PrOCl (P4/nmm): theory against experiment

Formation energy. Calculations give -3.288 eV/atom with DFT-LDA and -3.084 eV/atom with SevenNet-0 (machine-learned potential). Measurements give -242 kcal/mol, or -3.5 eV/atom (formation enthalpy, 298 K) and -1014 kJ/mol, or -3.502 eV/atom (formation enthalpy, powder, average of published experimental values).

Lattice constant c. Calculations give 6.682 Å with DFT-LDA and 6.717 Å with DFT (PBEsol). Measurements give 6.79 Å (PbFCl type) and 6.802 Å (PbFCl type, 298 K).

Lattice constant a. Calculations give 3.917 Å with DFT-LDA and 3.986 Å with DFT (PBEsol). In the lab it is 4.051 Å (PbFCl type, 298 K).

Volume. Calculations give 17.78 Å³/atom with DFT (PBEsol), 19.3 Å³/atom with PET-OMat-S (machine-learned potential), 17.09 Å³/atom with DFT-LDA and 19.4 Å³/atom with SevenNet-0 (machine-learned potential). Experiment gives 18.63 Å³/atom (diffraction).